First-principles data

CaSb2O6 [C2/m] by r2SCAN -> lowest optical phonon at the zone centre (negative if imaginary) 149.1 cm⁻¹, mean electronic relative permittivity 3.472, long-wavelength refractive index (mean over directions) 1.863
ordered LiCl0.75Br0.25 [Pm-3m], +1.2% equibiaxial strain in (001) by r2SCAN -> energy relative to the unstrained cell 0.946 meV/atom, mean in-plane stress, positive in tension 0.688 GPa
SrMgNF [R3m] by PBEsol (remark: doubtful: two programs disagree under PBEsol) -> volume 18 Å³ per atom
La2Ni8AlSi [Immm] by PBEsol -> computed band gap 0.0 eV
ScRbS2 [P-3m1] by r2SCAN -> lattice constant a 3.833 Å, lattice constant c 7.741 Å, density 3.279 g/cm³, mean distance to the nearest neighbour 2.796 Å
Ti3ReNi2 [P4/mmm] by vdW-DF-cx -> density of states within about 0.2 eV of the Fermi level 1.064 states/eV per atom
BaLaCuSe3 [Cmcm], on the lattice of BaYCuSe3 by r2SCAN -> lowest optical phonon at the zone centre (negative if imaginary) 44.13 cm⁻¹
TaCu3Se2Te2 [Cmm2] by r2SCAN -> density 6.614 g/cm³, mean distance to the nearest neighbour 2.484 Å, lattice constant a 8.141 Å, lattice constant b 8.349 Å, lattice constant c 5.797 Å, mean distance from the Cu site to its 4 nearest neighbours 2.530 Å
In2LiPtTi2 [P-6m2] by BEEF-vdW -> energy of formation -0.3 eV per atom
Lu3YS8 [P1] by r2SCAN -> volume 22 Å³ per atom
BaLuO2Cl [P4mm] by PBEsol -> mean electron mass 0.41 electron masses
Ir4YCa [F-43m], +3% biaxial strain parallel to (001), zero out-of-plane strain by PET-OMat-S (machine-learned potential) (remark: without LO-TO splitting) -> top optical phonon 206 cm⁻¹
NbAs [I41md], +1.2% equibiaxial strain in (100) by PET-MAD-S 1.6 (machine-learned potential) (remark: without LO-TO splitting) -> top optical phonon 266 cm⁻¹ [measured: unstrained NbAs (body-centred tetragonal, non-centrosymmetric (C4v), I41md): highest zone-centre phonon 275 cm⁻¹ (single crystal, 300 K, Raman spectroscopy)]
D019 Ir3Mo, +1.5% biaxial strain parallel to (0001), zero out-of-plane strain by r2SCAN (remark: without LO-TO splitting) -> top optical phonon 206 cm⁻¹
TiNb5W2Al4 [I4mm], +1.2% shear strain between [110] and [001] by MACE-MPA-0 (machine-learned potential) (remark: doubtful: the cells may differ in a second way, such as a distortion that only some of them made, so their differences needn't come from the stated change) -> energy relative to the unstrained cell -10.52 meV/atom
MnBi2CuO6 [C2/m] by PBEsol (remark: not the ground state) -> energy of formation -1.2 eV per atom
WTi3 [Amm2] by HSE06 (remark: doubtful: it includes the strain energy of another functional's geometry) -> energy of formation 0.1 eV per atom
HfAg2P2 [P-3m1] by HSE06 -> lowest optical phonon at the zone centre (negative if imaginary) 65.17 cm⁻¹
Cu2InGaS4 [I-4] by PET-MAD-S 1.6 (machine-learned potential) -> volume 22 Å³ per atom
Si2Ge3C [Cm] by PBEsol -> lowest optical phonon at the zone centre (negative if imaginary) 67.63 cm⁻¹
Ta2Co3Cu [R-3m], +6.75% shear strain between [0001] and [1-100] by SG4 -> computed band gap 0.0 eV
ZnIr2V [P4/mmm] by HSE06 -> lowest optical phonon at the zone centre (negative if imaginary) 73.88 cm⁻¹
Ga3PSb2 [P3m1] by HSE06 -> volume 26 Å³ per atom
Cu3V [Pm-3m], constrained to the VIr3 lattice by SCAN -> net moment 0.9 μB per atom
CaAl2O4 [P21/m], -1.6% biaxial strain in the (001) plane by rigid-ion Morse (force field) -> lowest optical phonon at the zone centre (negative if imaginary) 183.5 cm⁻¹
PbGeSi6 [Cm] by LDA -> volume 22 Å³ per atom
YGe3 [Cmcm], uniaxially strained by -1% along [010] by r2SCAN -> lattice constant a 4.032 Å, lattice constant b 20.89 Å, lattice constant c 3.905 Å, density 6.194 g/cm³, mean distance to the nearest neighbour 2.602 Å, shortest distance from Y to its first shell of neighbours 2.963 Å
CClF3 [Cmc21], under 2 GPa pressure by r²SCAN+D3(BJ) (remark: without LO-TO splitting) -> top optical phonon 1169 cm⁻¹
AlZn3ScO6 [R3m] by r²SCAN+D3(BJ)-ATM -> volume 11 Å³ per atom
ordered In0.6Al0.4P0.4As0.6 [R3m] by r2SCAN -> energy of formation -0.5 eV per atom
ordered MoS0.5SeTe0.5 [P3m1], constrained to the Hf2SSe2Te lattice by r²SCAN+rVV10 -> net moment 0.7 μB per atom
CoB [Pnma] by PBEsol (remark: without LO-TO splitting) -> top optical phonon 721 cm⁻¹